{"compound": "hexagonal ordered Ta0.8Nb0.2P", "space_group": "P-6m2", "method": "DFT (r2SCAN)", "volume [Å³/atom]": 16}
{"compound": "trigonal TaSiC2", "space_group": "P3m1", "method": "DFT (PBEsol)", "volume [Å³/atom]": 12}
{"compound": "monoclinic Li2H2OTe", "space_group": "Pm", "method": "DFT (PBE)", "volume [Å³/atom]": 14}
{"compound": "hexagonal Hf2NbMoN4", "space_group": "P-6m2", "system": "ε_biax = -0.5% in the (0001) plane", "method": "PET-OMAD-S (machine-learned potential)", "volume [Å³/atom]": 11}
{"compound": "monoclinic ordered ZnGe0.5Si0.5N2", "space_group": "P21", "method": "PET-MAD-S 1.6 (machine-learned potential)", "volume [Å³/atom]": 11}
{"compound": "tetragonal ordered NaTa0.5Nb0.5O3", "space_group": "P4mm", "method": "DFT (r2SCAN)", "volume [Å³/atom]": 12}
{"compound": "CsCl-type rubidium bromide", "system": "+2.25% uniaxial strain parallel to [110]", "experiment": "unstrained RbBr (Fm-3m): volume = 40.65 Å³/atom (diffraction)", "method": "DFT (PBEsol)", "volume [Å³/atom]": 34}
{"compound": "monoclinic La5YO9", "space_group": "Cm", "system": "ε_biax = -2.4% in the (010) plane", "method": "DFT (PBEsol)", "volume [Å³/atom]": 15}
{"compound": "monoclinic Co2Ta2VO8", "space_group": "C2/c", "method": "PBE+U", "volume [Å³/atom]": 12}
{"compound": "orthorhombic TlCuO", "space_group": "Cmcm", "method": "DFT (PBE)", "remark": "doubtful: it relaxed to a cell whose proportions differ from the given one's by over 8%", "volume [Å³/atom]": 21}
{"compound": "hexagonal TaWS4", "space_group": "P-6m2", "method": "rev-vdW-DF2", "volume [Å³/atom]": 18}
{"compound": "GdNi9As5", "space_group": "P63/mmc", "method": "PBE+U", "volume [Å³/atom]": 14}
{"compound": "cubic SrCaHfAlO6", "space_group": "F-43m", "method": "rVV10", "volume [Å³/atom]": 12}
{"compound": "hexagonal AlBP2", "space_group": "P-6m2", "method": "PBE+D4", "volume [Å³/atom]": 19}
{"compound": "rock-salt thallium bromide", "experiment": "TlBr (Pm-3m): volume = 31.52 Å³/atom (diffraction)", "method": "PBE+SOC", "volume [Å³/atom]": 39}
{"compound": "trigonal W2MoNbS8", "space_group": "P3m1", "system": "pressurized to 4 GPa", "method": "DFT-LDA", "volume [Å³/atom]": 16}
{"compound": "rhombohedral Mn5Ag3Al5", "space_group": "R3m", "method": "DFT (PBE)", "volume [Å³/atom]": 15}
{"compound": "tetragonal MgCu2SnTe4", "space_group": "I-4", "method": "MACE-MPA-0+D3(BJ) (machine-learned potential)", "volume [Å³/atom]": 29}
{"compound": "monoclinic PdPtNi2", "space_group": "P2/m", "method": "SevenNet-0 (machine-learned potential)", "volume [Å³/atom]": 13}
{"compound": "tetragonal Fe2Pt3Ni3", "space_group": "P4mm", "system": "ε_biax = +2% in the (001) plane", "method": "DFT (PBEsol)", "volume [Å³/atom]": 13}
{"compound": "monoclinic AlB3N4", "space_group": "Pm", "system": "-1% uniaxial strain parallel to [100]", "method": "rev-vdW-DF2", "volume [Å³/atom]": 8}
{"compound": "triclinic CaZrC4", "space_group": "P-1", "system": "ε_biax = +2.4% in the (001) plane", "method": "MACE-MPA-0 (machine-learned potential)", "volume [Å³/atom]": 13}
{"compound": "tetragonal niobium dioxide (NbO2)", "space_group": "I41/amd", "system": "-0.5% uniaxial strain parallel to [110]", "experiment": "unstrained NbO2 (I41/a): volume = 11.69 Å³/atom (diffraction)", "method": "PET-MAD-S 1.6 (machine-learned potential)", "volume [Å³/atom]": 12}
{"compound": "PtNi2Al3", "space_group": "Fmm2", "system": "+2.4% uniaxial strain along [100]", "method": "DFT (r2SCAN)", "volume [Å³/atom]": 14}